Calculated properties

| formula | space group | system | method | remark | result | observed |
|---|---|---|---|---|---|---|
| In4Te5 | P-3m1 | - | r2SCAN+rVV10 | - | volume 31 A^3/atom | - |
| K2MgV2O7 | P-421m | temperature: 300 | Boltzmann equation in PET-MAD, on a structure that the potential relaxed and DFT didn't | - | relative coherence contribution to the lattice thermal conductivity at 300 K (BTE, machine-learned potential) 44.54 %; fraction of the scattering of heat-carrying phonons arising from four-phonon (4ph) processes at 300 K in a Boltzmann transport calculation with a machine learning interatomic potential (MLIP) 20.4 %; phonon mean free path at 50% cumulative lattice thermal conductivity at 300 K (BTE, machine-learning potential) 1.9 nm; lattice thermal conductivity κ_a at 300 K (Boltzmann transport, ML potential) 1.26 W m⁻¹ K⁻¹; κ_L along b at 300 K (BTE, MLIP) 1.26 W m⁻¹ K⁻¹; MLIP-based BTE lattice thermal conductivity along c at 300 K 0.59 W m⁻¹ K⁻¹ | - |
| RhSbSe | P213 | - | r2SCAN+rVV10 | - | E_f -0.7 eV per atom | - |
| Cs4Hf2OF12 | P1 | - | r2SCAN+rVV10 | - | K_0 27 GPa | - |
| Sn2OIF | Cccm | - | MS2 | - | E_f -1.3 eV per atom | - |
| ordered Ga0.75Al1.25O3 | P1 | - | HSE06 hybrid DFT | - | volume 10 A^3/atom | - |
| In3GeO6 | Ia-3 | - | r2SCAN meta-GGA | - | shear modulus μ 60 GPa; E-modulus 159 GPa | - |
| BeAl2SiO6 | P42/nmc | - | r2SCAN meta-GGA | - | volume 8 A^3/atom | - |
| ZnSc15N16 | Im-3m | - | r2SCAN meta-GGA | - | shear modulus μ 146 GPa; E-modulus 356 GPa | - |
| CdZn2TeIBr3 | P3m1 | - | r2SCAN, with independent particles | - | optical constant k of the film at 193 nm 1.34; n_film(193 nm) 2.05 | - |
| NaGaSnN2 | P63mc | (10-10) slab | r2SCAN meta-GGA | - | E_surf 1.4 J/m2 | - |
| CsSnBi | Cmc21 | - | r2SCAN meta-GGA | - | BTE-calculated LTC along the a axis at 300 K using r2SCAN 0.19 W m⁻¹ K⁻¹; κ_L along b at 300 K (r2SCAN, phonon BTE) 0.17 W m⁻¹ K⁻¹; lattice thermal conductivity along the c axis at 300 K (BTE, r2SCAN) 0.23 W m⁻¹ K⁻¹; r2SCAN BTE mean free path Λ_50 at 50% thermal conductivity accumulation at 300 K 6.3 nm; r2SCAN-BTE orientationally averaged lattice thermal conductivity at 300 K in the isotopically pure limit 0.20 W m⁻¹ K⁻¹; 4-phonon to total scattering rate ratio for heat-carrying modes (phonon BTE, r2SCAN, 300 K) 19.0 % | - |
| PF3 | P63mc | (20-21) slab | r2SCAN+rVV10 | - | E_surf 0.1 J/m2 | - |
| PrRhO3 | Pnma | - | HSE06 hybrid DFT | 4f levels left out | calculated band gap 2.2 eV | - |
| Ba2NiTiO5 | P4/mmm | - | r2SCAN+rVV10 | - | net spin moment 0.0 Bohr magnetons per atom | - |
| MnNi4Be3 | P4/mmm | (001) surface | r2SCAN meta-GGA | - | E_surf 2.6 J/m2 | - |
| Sc2NbB5 | Cmcm | - | r2SCAN meta-GGA | - | density 4.76 g/cm3; energy relative to competing phases 23 meV atom⁻¹; atomisation energy per atom 6.56 eV per atom; N(E_F) 0.29 per eV per atom | - |
| Si2OS3 | P-31m | - | r2SCAN meta-GGA | - | net spin moment 0.0 Bohr magnetons per atom | - |
| MnFeAs2 | C2/m | - | r2SCAN meta-GGA | - | density 6.69 g/cm3; energy relative to competing phases 46 meV atom⁻¹; atomisation energy per atom 3.64 eV per atom; N(E_F) 0.62 per eV per atom | - |
| PdIn | P213 | - | G₀W₀@r2SCAN | - | G0W0 electron lifetime at 2 eV 17.7 fs; G₀W₀ IMFP for 2 eV electrons 10.1 nm; G₀W₀ IMFP for 5 eV electrons 3.5 nm; τ_h at 2 eV (G₀W₀) 15.5 fs; hole IMFP at 2 eV (G0W0) 3.1 nm | - |
| Tl2VO3 | Pnma | - | r2SCAN+U | the magnetic order is undecided | maximum atomic magnetic moment μ_max 0.74 Bohr magnetons; μ_0M_s 0.10 T; FM stabilisation energy against the most favourable competing order 1 meV per magnetic atom | - |
| Ti2TaO2N3 | Cmcm | - | r2SCAN meta-GGA | - | E_f -2.2 eV per atom | - |
| ReIrBe2 | Fm-3m | - | time-dependent r2SCAN | - | main EELS peak energy (TDDFT) 25.4 eV | - |
| wurtzite ZnSe | P63mc | - | HSE06 hybrid DFT | - | calculated band gap 2.4 eV | band gap = 2.8 eV (wurtzite, 0 K, direct) |
| TlTbF4 | P3m1 | - | r2SCAN meta-GGA | 4f moments left out | net spin moment 0.0 Bohr magnetons per atom | - |
| ordered Hf0.5Ti0.5O2 | P212121 | - | r2SCAN meta-GGA | - | E_f -3.5 eV per atom | HfTiO4 (orthorhombic alpha-PbO2 type, disordered, Pbcn): formation enthalpy = -2034 kJ/mol (powder, 298 K, oxide-melt solution calorimetry with tabulated oxide enthalpies) |
| AlB2-type CaB2 | - | (10-11) slab | r2SCAN meta-GGA | - | E_surf 0.9 J/m2 | - |
| Na6Cu3Ti2GeO12 | Pc | - | r2SCAN+U | the magnetic order is undecided | net spin moment 0.1 Bohr magnetons per atom | - |
| Cs4Hf3O7(O2) | P-1 | - | r2SCAN meta-GGA | - | K_0 44 GPa | - |
| KSnSb | P63mc | - | HSE06 hybrid DFT | - | E_f -0.4 eV per atom | - |
| WB4 | P63/mmc | temperature: 600, bands: hse06, doping: 20 | r2SCAN's bands fitted to HSE06's (with spin-orbit coupling) | - | E_g used (HSE06+SOC, < 0 for band overlap) -0.92 eV | - |
| CsPt9CuSiAs2 | Pmma | - | r2SCAN meta-GGA | - | net spin moment 0.0 Bohr magnetons per atom | - |